Computed values

crystal & space group & system & functional & average volume per atom [Å3/atom] & expt. \\
\hline
Na2LiPt3 & P63/mmc & - & r2SCAN & 17.2 & - \\
Sr6La2NiC & P-3m1 & - & r2SCAN & 41.1 & - \\
GaAl$_{2}$BO$_{6}$ & Pmn2$_{1}$ & - & r2SCAN & 8.7 & - \\
K$_{2}$Mn$_{5}$Cl$_{12}$ & P-1 & - & r2SCAN+U+rVV10 & 26.9 & - \\
Ti$_{2}$V$_{2}$O$_{9}$ & R-3m & - & r2SCAN & 19.5 & - \\
LiInS$_{2}$ & Cm & - & r2SCAN & 22.7 & LiInS2 (Pna21): volume 22.43 Å³/atom (diffraction) \\
Co$_{2}$F$_{6}$·3H$_{2}$O & Cm & - & r2SCAN+rVV10 & 8.8 & - \\
Pa & R-3m & - & optB86b-vdW & 24.6 & Pa (I4/mmm): volume 24.94 Å³/atom (diffraction) \\
Na$_{5}$Co$_{2}$F$_{12}$ & P-1 & - & r2SCAN+U & 12.4 & - \\
MnPdF$_{6}$ & R-3 & - & r2SCAN+U & 12.6 & - \\
UIr2As2 & P4/nmm & - & PBE & 18.1 & - \\
CaBeH$_{4}$ & I4$_{1}$/a & - & PBE0 & 9.4 & - \\
Ba$_{3}$Ca$_{3}$GaBi$_{2}$F & Amm2 & - & r2SCAN+rVV10 & 34.0 & - \\
Ti3VB5O & Cmcm & no spin & r2SCAN & 8.8 & - \\
Heusler Ni$_{2}$CuSn & - & - & r2SCAN & 12.9 & volume 13.05 Å³/atom (diffraction) \\
Y$_{3}$Ga$_{5}$ & Fdd2 & - & PBE & 22.6 & - \\
CdFe$_{2}$S$_{4}$ & I-42m & - & r2SCAN & 22.1 & - \\
GdLuN$_{2}$ & R-3m & - & PBE & 14.5 & - \\
Li$_{3}$NiF$_{6}$ & C2/m & - & r2SCAN+U & 9.3 & - \\
Cs$_{2}$CoI$_{4}$ & Pnma & - & r2SCAN+rVV10 & 44.5 & - \\
Sr$_{2}$Bi & I4/mmm & - & r2SCAN & 39.5 & volume 36.98 Å³/atom (diffraction) \\
Cu$_{2}$SiTe$_{3}$ & Imm2 & - & r2SCAN & 26.0 & - \\
NaGeN & P6$_{3}$mc & - & r2SCAN+rVV10 & 14.0 & - \\
MgSiAsP & Pmc21 & - & r2SCAN+rVV10 & 22.1 & - \\
As$_{2}$O$_{3}$ & P2$_{1}$2$_{1}$2$_{1}$ & - & r2SCAN+D4 & 16.6 & As2O3 (P21/c): volume 15.41 Å³/atom (diffraction) \\
LiScCl$_{2}$ & P6$_{3}$/mmc & - & r2SCAN & 17.4 & - \\
P$_{4}$S$_{16}$ & P-1 & - & r2SCAN+D3 & 25.9 & - \\
EuPt$_{2}$Cd$_{2}$ & I4/mmm & - & r2SCAN & 21.9 & - \\
MgNiPtO$_{4}$ & Imma & - & HSE06 & 10.9 & - \\
K$_{3}$Mo$_{2}$Cl$_{9}$ & R3 & - & r2SCAN & 26.6 & K3Mo2Cl9 (P63/m): volume 25.91 Å³/atom (diffraction) \\
Rb2OsTaO6 & P63mc & - & r2SCAN & 14.5 & - \\
CsAgF$_{4}$ & I4/mcm & - & r2SCAN & 20.7 & - \\